| Crystal | Space group | System | Method | Remark | Result | lab value |
|---|---|---|---|---|---|---|
| ZrV3O9 | Cc | - | r2SCAN+U | - | bulk modulus 35 GPa | - |
| Ti3TaIn2N2 | P3m1 | (01-12) surface plane | DFT-r2SCAN | - | surface energy γ 1.73 J/m² | - |
| Fe2Co2Ge | R-3m | (01-15) surface plane | DFT-r2SCAN | - | WF 4.72 eV | - |
| Ga8BiSb7 | F-43m | - | r2SCAN+rVV10 | - | density ρ 5.84 g/cm3; decomposition energy (negative if stable) 4 meV per atom; atomization energy per atom 3.08 eV atom⁻¹ | - |
| SrWN3 | P1 | - | DFT-r2SCAN | - | theoretical E_gap 1.33 eV | - |
| TaVO4 | Cmmm | - | DFT-HSE06 | - | theoretical E_gap 2.22 eV | - |
| NiIrSi | Pnma | - | DFT-r2SCAN | - | density ρ 12.69 g/cm3; decomposition energy (negative if stable) 44 meV per atom; atomization energy per atom 6.02 eV atom⁻¹; density of states at the Fermi energy 0.66 per eV per atom | - |
| Sr4N2IBr | R-3m | - | derived from diffusion Monte Carlo on cohesion (with LDA's fixed nodes) and from the RPA on formation and cohesion (on r2SCAN's orbitals) | - | cohesive energy missed by the RPA 0.16 eV atom⁻¹ | - |
| CuAlSnS4 | Imma | (011) surface plane | DFT-r2SCAN | may be polar | surface energy γ 0.55 J/m² | - |
| InVO4-III | - | - | DFT-r2SCAN | - | atomic volume 13.6 Å3/atom | volume 13.53 Å³/atom (diffraction) |
| Er2Cu(SO4)2(SeO3)2 | P-1 | - | r2SCAN+U | - | bulk modulus 47 GPa | - |
| CrTcOF5·4H2O | P21 | - | r2SCAN+U+rVV10 | - | maximum on-site magnetic moment 2.25 μ_B; magnetisation μ_0M 0.00 T; energy change from FM to the most stable non-FM ordering -98 meV per magnetic atom | - |
| B2 CoGa | Pm-3m | - | DFT-r2SCAN | - | density ρ 9.17 g/cm3; decomposition energy (negative if stable) -14 meV per atom; atomization energy per atom 3.95 eV atom⁻¹; density of states at the Fermi energy 0.31 per eV per atom | - |
| VNiSi | Pnma | double counting: fixed, bands: r2scan, kelvin: 600 | r2SCAN+DMFT at 600 K with a fixed double counting | - | magnetic-ion contribution to the states at the poorer edge of the DMFT gap (0 if there is no gap or a wide band sets it) 0.00 % | - |
| MnRh3 | Pm-3m | - | DFT-r2SCAN | - | density ρ 11.01 g/cm3; decomposition energy (negative if stable) 6 meV per atom; atomization energy per atom 5.11 eV atom⁻¹; density of states at the Fermi energy 1.02 per eV per atom | - |
| YCrO4 | I41/a | - | the RPA on the spins' coupling (on r2SCAN+U's orbitals) | - | RPA energy difference ΔE = E(AFM) − E(FM) -8 meV per magnetic atom | - |